Compound	Space group	Case	Theory	Remark	Vacuum work function [eV]	observed
NbNiGe	Pnma	(010) surface, 5.6 Å film	PBEsol	-	4.7	-
CaMgPt2Al2	P-3m1, #164	(10-10) surface, 11.4 Å thick film	LDA	-	4.5	-
Ru6Al5P	Immm, #71	(001) surface, 6.3 Å thick film	r²SCAN	-	4.7	-
TaRh2	Cmmm, #65	(100) surface, 5.8 Å thick film	LDA	-	4.6	-
Zr2CoGa3	-	(10-10) film, about 9 Å thick (on the ordered crystal's own axes), with Sn for the outermost Ga	HSE06	-	3.8	-
TiTaMo2	P4mm, #99	(110) surface, 6.7 Å thick film	r²SCAN	-	4.7	-
ordered Hf0.75Ti0.25P	P3m1, #156	(11-20) surface, 3.6 Å thick film	r²SCAN	-	4.6	-
Mg4LaIr2	P42/mnm, #136	(001) surface, 10.0 Å thick film	vdW-DF	-	3.0	-
Hf4CN3	P-3m1, #164	(10-10) surface, 10.9 Å thick film	PBEsol	-	3.5	-
Ag3Cu2	I4/mmm, #139	(110) surface, 5.9 Å thick film	r²SCAN	-	4.4	-
Nb3Cr	Fm-3m, #225	(110) surface, 9.0 Å thick film	HSE06	-	4.5	-
Rh5Pd	P4/mmm	(110) surface, 3.8 Å film	vdW-DF	-	4.9	-
TiAu2Zn2	Cmcm, #63	(010) surface, 8.6 Å thick film	HSE06	-	4.3	-
Mg2RuSn	P63/mmc, #194	(0001) surface, 8.6 Å thick film	PBEsol	-	3.3	-
ScIBr	P21/m, #11	nanosheet, 3 ML	HSE06+D3(BJ)	-	3.2	-
ordered Hf0.5Ti0.5N	R-3m, #166	(11-20) surface, 6.2 Å thick film	r²SCAN+SOC	-	3.2	-
La3B2N4	Immm, #71	(100) surface, 3.6 Å thick film	PBEsol	-	2.5	-
MnAl	Pm-3m, #221	(110) surface, 6.2 Å thick film	mBEEF	-	4.7	-
LaGa2Ge2	P-3m1	(11-20) surface, 4.4 Å film	r²SCAN	-	3.9	-
4Ha-TaSe2	-	nanosheet, 4 ML	LDA	doubtful: the cells may differ in a second way, such as a distortion that only some of them made, so their differences needn't come from the stated change	5.8	TaSe2 (P63/mmc): work function 5.5 eV (film, 4 layers, in-situ ultraviolet photoemission)
LaRhGa3	I4mm, #107	(100) surface, 8.6 Å thick film	HSE06	-	3.9	-
Mn2ZnC	R-3m, #166	(11-20) surface, 7.0 Å thick film	HSE06	doubtful	4.1	-
La8Ag2Al	C2/m, #12	(110) surface, 14.8 Å thick film	HSE06	-	2.7	-
NiBi2O6	P42/mnm, #136	(001) surface, 19.5 Å thick film	r²SCAN	doubtful	5.4	-
ScPtAgZn	-	slab cut parallel to the (110) plane, thickness ≈ 9 Å	BEEF-vdW	-	4.2	-
Hf2WSi2	P4/mbm, #127	(100) surface, 6.6 Å thick film	MS-PBEl	-	4.0	-
MgSc2Ni	P4/mmm, #123	(110) surface, 9.0 Å thick film	r²SCAN	-	3.4	-
W7Ni6	R-3m, #166	(10-11) surface, 8.1 Å thick film	PBEsol	-	4.7	-
CaAu2Si2	I4/mmm	(100) surface, 6.5 Å film	r²SCAN	-	4.1	-
RuPtNi2Al2	-	slab cut parallel to the (110) plane, thickness ≈ 8 Å, Ge substituted for the outermost Al	HSE06	-	4.9	-
InSnBi	I4mm, #107	(100) surface, 7.2 Å thick film	r²SCAN	doubtful	3.9	-
LaPtPdIn	-	slab cut parallel to the (10-10) plane, thickness ≈ 8 Å	r²SCAN	-	3.4	-